DFT results

Q: What does DFT (r2SCAN) give for V3Ta3N4 [P4mm]?
A: The ρ_calc is 11.46 g/cm³, the average nearest-neighbor distance is 2.094 Å, the cell length a is 3.009 Å, the lattice parameter c is 12.03 Å and the d_avg (V site to first-shell neighbours) is 2.118 Å.

Q: What does DFT (r2SCAN) give for HfZrPd4 [Cmmm]?
A: The ρ_calc is 11.32 g/cm³, the average nearest-neighbor distance is 2.800 Å, the average distance between Hf and its 10 nearest neighbours is 2.828 Å and the average distance between Zr and its 10 nearest neighbours is 2.830 Å.

Task: estimate the DFT (r2SCAN) result for PtPdCd2Ca [Cmcm].
Answer: ρ_calc 8.759 g/cm³, average nearest-neighbor distance 2.765 Å, cell length a 5.891 Å, unit-cell parameter b 12.36 Å, lattice parameter c 5.900 Å and average Cd-site bond length (8 nearest neighbors) 2.852 Å

Measurements on SnCdO3 (perovskite type, Pnma) find a density of 7.615 g/cm³ (X-ray cell volume).
Task: estimate the r²SCAN+rVV10 result for SnCdO3 [C2/m].
Answer: ρ_calc 6.928 g/cm³, average nearest-neighbor distance 2.045 Å, cell length a 12.04 Å, unit-cell parameter b 3.240 Å, lattice parameter c 7.169 Å and β (conventional cell) 106.8 °

Task: estimate the DFT (r2SCAN) result for Rh2YB2 [Fddd].
Answer: ρ_calc 7.373 g/cm³, average nearest-neighbor distance 2.202 Å, cell length a 6.182 Å, unit-cell parameter b 9.145 Å, lattice parameter c 10.08 Å and average Y-site bond length (18 nearest neighbors) 3.189 Å

Q: What does DFT (r2SCAN) give for In2Ni4Au2BC [I4/mmm]?
A: The ρ_calc is 10.92 g/cm³, the average nearest-neighbor distance is 2.135 Å, the cell length a is 5.570 Å, the lattice parameter c is 8.637 Å and the average Au-site bond length (2 nearest neighbors) is 2.159 Å.

Task: estimate the DFT (r2SCAN) result for AgHf [Pmma].
Answer: ρ_calc 12.36 g/cm³, average nearest-neighbor distance 2.927 Å, cell length a 4.954 Å, lattice parameter c 5.187 Å and average Ag-site bond length (12 nearest neighbors) 3.006 Å

Task: estimate the r²SCAN+rVV10 result for PtTeBr2 [P21/m].
Answer: ρ_calc 7.000 g/cm³, average nearest-neighbor distance 2.591 Å, cell length a 7.659 Å, unit-cell parameter b 3.787 Å, lattice parameter c 8.489 Å and β (conventional cell) 111.6 °

Q: What does r²SCAN+D3(BJ) give for Ca4I5Cl3 [Cm]?
A: The ρ_calc is 3.436 g/cm³, the average nearest-neighbor distance is 2.901 Å, the cell length a is 27.46 Å, the unit-cell parameter b is 4.335 Å, the lattice parameter c is 7.435 Å and the β (conventional cell) is 100.3 °.

Task: estimate the hybrid DFT (HSE06) result for CdAu2GeSe2S2 [P1].
Answer: ρ_calc 6.382 g/cm³, average nearest-neighbor distance 2.335 Å, cell length a 6.364 Å, unit-cell parameter b 6.379 Å, lattice parameter c 6.801 Å and average Au-site bond length (4 nearest neighbors) 2.795 Å

Q: What does DFT (r2SCAN) give for WVCN [Amm2]?
A: The ρ_calc is 11.33 g/cm³, the average nearest-neighbor distance is 2.120 Å, the cell length a is 2.842 Å, the unit-cell parameter b is 5.486 Å, the lattice parameter c is 9.806 Å and the average V-site bond length (6 nearest neighbors) is 2.131 Å.

Task: estimate the DFT (r2SCAN) result for CuMg4Si [I422].
Answer: ρ_calc 2.846 g/cm³, average nearest-neighbor distance 2.696 Å and average Si-site bond length (10 nearest neighbors) 2.732 Å

Q: What does HSE06+D3 give for ScInCl4Br2 [C2]?
A: The ρ_calc is 3.300 g/cm³, the average nearest-neighbor distance is 2.537 Å, the cell length a is 6.457 Å, the unit-cell parameter b is 11.54 Å, the lattice parameter c is 6.536 Å and the β (conventional cell) is 107.6 °.

In experiments on PtZn (P4/mmm), a = 2.864, c = 3.51 Å (diffraction).
Q: What does DFT-PBEsol give for L10 PtZn?
A: The ρ_calc is 15.50 g/cm³, the average nearest-neighbor distance is 2.652 Å, the cell length a is 2.833 Å, the lattice parameter c is 3.477 Å and the average Zn-site bond length (12 nearest neighbors) is 2.713 Å.

Q: What does DFT (r2SCAN) give for Ta2WNbC4 [Cmmm]?
A: The ρ_calc is 13.02 g/cm³, the average nearest-neighbor distance is 2.210 Å, the cell length a is 6.274 Å, the unit-cell parameter b is 8.891 Å, the lattice parameter c is 3.139 Å and the average Nb-site bond length (6 nearest neighbors) is 2.241 Å.

Q: What does DFT (r2SCAN) give for Al2PdNiTa2 [C2/m]?
A: The ρ_calc is 10.99 g/cm³, the average nearest-neighbor distance is 2.613 Å, the cell length a is 8.517 Å, the unit-cell parameter b is 5.068 Å, the lattice parameter c is 4.969 Å and the β (conventional cell) is 125.0 °.

Q: What does DFT (r2SCAN) give for Ti3W2Ta4 [P-3m1]?
A: The ρ_calc is 13.33 g/cm³, the average nearest-neighbor distance is 2.755 Å, the cell length a is 4.593 Å, the lattice parameter c is 8.421 Å and the d_avg (Ti site to first-shell neighbours) is 2.960 Å.

Q: What does DFT (r2SCAN) give for ordered Mo2.5W0.5Pt [C2/m]?
A: The ρ_calc is 14.04 g/cm³, the average nearest-neighbor distance is 2.670 Å, the cell length a is 5.369 Å, the unit-cell parameter b is 8.387 Å, the lattice parameter c is 5.587 Å and the β (conventional cell) is 97.90 °.

In the lab, MgSiN2 (Pna21) shows a density of 3140 kg/m³, or 3.14 g/cm³ (ceramic, 300 K).
Task: estimate the DFT (r2SCAN) result for MgSiN2 [R3m].
Answer: ρ_calc 3.091 g/cm³, average nearest-neighbor distance 1.779 Å, cell length a 3.072 Å, lattice parameter c 15.86 Å and d_avg (Si site to first-shell neighbours) 1.632 Å

Q: What does DFT (r2SCAN) give for Li6Br2I3Cl [P1]?
A: The ρ_calc is 3.061 g/cm³, the average nearest-neighbor distance is 2.527 Å, the cell length a is 7.406 Å, the unit-cell parameter b is 7.419 Å, the lattice parameter c is 7.438 Å and the average distance between I and its 4 nearest neighbours is 2.760 Å.

Q: What does DFT (r2SCAN) give for PdWSi2 [P4/mmm]?
A: The ρ_calc is 10.29 g/cm³, the average nearest-neighbor distance is 2.604 Å, the cell length a is 3.089 Å, the lattice parameter c is 5.859 Å and the average W-site bond length (8 nearest neighbors) is 2.577 Å.

Task: estimate the DFT (r2SCAN) result for ZnMg2BeSeTe3 [Amm2].
Answer: ρ_calc 4.364 g/cm³, average nearest-neighbor distance 2.509 Å, cell length a 4.233 Å, unit-cell parameter b 8.524 Å, lattice parameter c 12.33 Å and average Be-site bond length (4 nearest neighbors) 2.489 Å

Q: What does DFT-PBEsol give for ordered InBr0.5Cl0.5 [Pm]?
A: The ρ_calc is 4.937 g/cm³, the average nearest-neighbor distance is 2.897 Å, the average distance between Cl and its 5 nearest neighbours is 3.108 Å and the average distance between Br and its 5 nearest neighbours is 3.118 Å.

Task: estimate the DFT (r2SCAN) result for B2Al4P5As [P3m1].
Answer: ρ_calc 2.763 g/cm³, average nearest-neighbor distance 2.200 Å, cell length a 3.681 Å, lattice parameter c 18.40 Å and average B-site bond length (4 nearest neighbors) 2.165 Å

Task: estimate the DFT (r2SCAN) result for AlSr3PO3 [P63/mmc].
Answer: ρ_calc 3.540 g/cm³, average nearest-neighbor distance 2.187 Å, cell length a 5.684 Å, lattice parameter c 12.37 Å and average Al-site bond length (3 nearest neighbors) 1.673 Å

Q: What does DFT (r2SCAN) give for AlAu2NaF6 [R-3]?
A: The ρ_calc is 7.258 g/cm³, the average nearest-neighbor distance is 1.977 Å, the cell length a is 5.642 Å, the lattice parameter c is 13.89 Å and the average Au-site bond length (3 nearest neighbors) is 2.388 Å.

Task: estimate the DFT (r2SCAN) result for Ag3Rb3Sb2 [R-3m].
Answer: ρ_calc 5.024 g/cm³, average nearest-neighbor distance 3.134 Å, cell length a 6.402 Å, lattice parameter c 23.00 Å and d_avg (Rb site to first-shell neighbours) 3.971 Å

Task: estimate the DFT (r2SCAN) result for BeMg3N2O [P4/mmm].
Answer: ρ_calc 2.941 g/cm³, average nearest-neighbor distance 1.825 Å, cell length a 3.070 Å, lattice parameter c 7.548 Å and d_avg (Mg site to first-shell neighbours) 2.167 Å

Task: estimate the DFT (r2SCAN) result for Al2CuHf [P4/mmm].
Answer: ρ_calc 7.764 g/cm³, average nearest-neighbor distance 2.811 Å, cell length a 4.007 Å, lattice parameter c 3.943 Å and average Cu-site bond length (12 nearest neighbors) 2.818 Å

Task: estimate the DFT (r2SCAN) result for ordered Al0.5Ga0.5Sb [R3m] (periodic 2/2 multilayer).
Answer: ρ_calc 4.844 g/cm³, average nearest-neighbor distance 2.662 Å, cell length a 4.354 Å, lattice parameter c 42.63 Å, average distance between Ga and its 4 nearest neighbours 2.661 Å and average distance between Al and its 4 nearest neighbours 2.670 Å

Task: estimate the DFT-PBEsol result for Zr2N [I41/amd].
Answer: ρ_calc 6.794 g/cm³, average nearest-neighbor distance 2.216 Å, cell length a 4.492 Å, lattice parameter c 9.519 Å and shortest Zr nearest-neighbor distance 2.216 Å

Q: What does DFT (r2SCAN) give for ScLuGe2 [Amm2]?
A: The ρ_calc is 7.567 g/cm³, the average nearest-neighbor distance is 2.728 Å, the cell length a is 3.823 Å, the unit-cell parameter b is 4.081 Å, the lattice parameter c is 10.27 Å and the average Lu-site bond length (7 nearest neighbors) is 2.909 Å.